First-principles data

We ran DFT-PBE on tetragonal NaLiIn2Te4 (#97) and found that its hole mass (harmonic mean over directions) is 0.448 m_e.

We ran DFT-PBE on a (11-20) slab of trigonal Cd2MgSeTe2 (#156) (film 9.1 angstroms in thickness) and found that its ionization energy is 5.61 eV.

We ran DFT-PBEsol on the point defect P(O) (site 1 of 4) in monoclinic GeSiO4 (#4) (1-in-16 replacement) and found that its lattice constant a is 5.204 Å, its lattice constant b is 5.070 Å, its lattice constant c is 7.133 Å, its mean distance from the doped site to its 2 nearest neighbours is 2.246 Å and its change in volume per atom is 6.367 %.

When 2H-niobium disulphide is calculated with PBE+D3(BJ), the formation energy is -1.16 eV/atom. Measurements on NbS2 (phase not stated) find a formation enthalpy of -356 kJ/mol (298.15 K).

We ran DFT-PBEsol on the (11-20) surface of Zn5S3Se2 (R3m) (3.9 Å film) and found that its electron affinity is 3.19 eV.

When a two-dimensional structure of AlSb (aluminum antimonide) is calculated with WC, the work function is 4.03 eV.

When scheelite-type rubidium pertechnetate is calculated with revPBE, the volume is 22.2 Å³/atom. Experimentally, it has a volume of 18.70 Å³/atom (diffraction).

We ran PET-OMat-S (machine-learned potential) on monoclinic HfZrTi2Si4 (#6) and found that its shear modulus (Hill average) is 90.43 GPa and its Young's modulus (Hill average) is 224.6 GPa.

We ran PBE0 on cubic Al3GaP4 (#215) (remark: doubtful: it includes the strain energy of another functional's geometry) and found that its energy of mixing from AlP and GaP in the F-43m structure is 1.981 meV/atom.

We ran DFT (LDA) on a slab model of the (010) surface of MgAl5 (≈7-Å-thick layer, film plane {110} in the underlying cubic frame) and found that its density of states within about 0.2 eV of the Fermi level is 0.471 states/eV per atom.

We ran HSE06@PBE on the (11-20) surface of GeSi5 (P3m1) (7.8 Å film, hydrogen-capped) and found that its calculated smallest direct gap is 1.872 eV.

When trigonal Ti2TaW3 (#156) is calculated with DFT-PBEsol, the elastic constant C33 is 328.4 GPa, the elastic constant C44 is 87.03 GPa, the Poisson's ratio (Hill average) is 0.341, the longitudinal speed of sound in a polycrystal is 4.806 km/s, the transverse speed of sound in a polycrystal is 2.358 km/s and the elastic Debye temperature is 313.0 K.

We ran DFT-PBEsol on BaSeS3 (P21/m) and found that its lattice constant a is 5.743 Å, its lattice constant b is 6.614 Å, its lattice constant c is 7.189 Å, its density is 4.010 g/cm³, its mean distance to the nearest neighbour is 2.411 Å and its β of the conventional cell is 108.6 °.

We ran DFT-PBEsol on rhombohedral KLuF4 (potassium lutetium tetrafluoride) (#166) and found that its shear modulus (Hill average) is 30.66 GPa, its Young's modulus (Hill average) is 78.16 GPa, its elastic constant C11 is 112.8 GPa, its elastic constant C12 is 52.04 GPa, its elastic constant C13 is 31.26 GPa and its elastic constant C33 is 79.85 GPa.

When a (11-20) slab of trigonal Ge2SiC (#156) (film 5.3 angstroms in thickness) is calculated with DFT (r2SCAN), the surface energy is 1.02 J/m2.

We ran DFT (LDA) on the neutral point defect V(Sb) in a sheet of SnBiSbS4 (relative to the pure elements, supercell of 28 atoms) (remark: doubtful) and found that its formation energy is 1.94 eV.